We ran GFN1-xTB (tight binding) on Ge9Si (space group R3m) (-2.4% biaxial strain in the (0001) plane) and found that its V/N is 23 Å^3/atom.
We ran vdW-DF-cx on PtWSe₄ (space group P2/m) and found that its V/N is 22 Å^3/atom.
We ran PET-OMat-S (machine-learned potential) on MgCdCu₂O₄ (space group Pm) and found that its V/N is 13 Å^3/atom.
Measurements on unstrained YNbO4 (C2/c) find a volume of 12.36 Å³/atom (diffraction). When yttrium niobate (YNbO₄) (space group P2₁/c) (+2.4% uniaxial strain parallel to [001]) is calculated with PET-OMAD-S (machine-learned potential), the V/N is 13 Å^3/atom.
When ordered Mg₀.₅Zn₀.₅O (space group P3m1) is calculated with vdW-DF-C09, the V/N is 12 Å^3/atom.
When V₂TaNbO₈ (space group C2/m) is calculated with optB88-vdW, the V/N is 11 Å^3/atom.
We ran rev-vdW-DF2 on CaSnZnO₃ (space group P4mm) (pressurized to 2 GPa) and found that its V/N is 15 Å^3/atom.
We ran GGA-PBEsol on Au2ClI (space group R-3m) and found that its V/N is 23 Å^3/atom.
We ran rev-vdW-DF2 on CsLi₂Cl₃ (space group Cmcm) and found that its V/N is 26 Å^3/atom.
When BaFe₂S₄ (space group I4/m) is calculated with LDA, the V/N is 19 Å^3/atom.
In the lab, unstrained MoNi4 (I4/m) shows a volume of 11.66 Å³/atom (diffraction). When beta-MoNi₄ ((001)-plane biaxial strain: +1.5%) is calculated with GGA-PBE, the V/N is 12 Å^3/atom.
When RbYCdN₂ (space group P4̄m2) is calculated with PET-MAD-S 1.6 (machine-learned potential), the V/N is 24 Å^3/atom.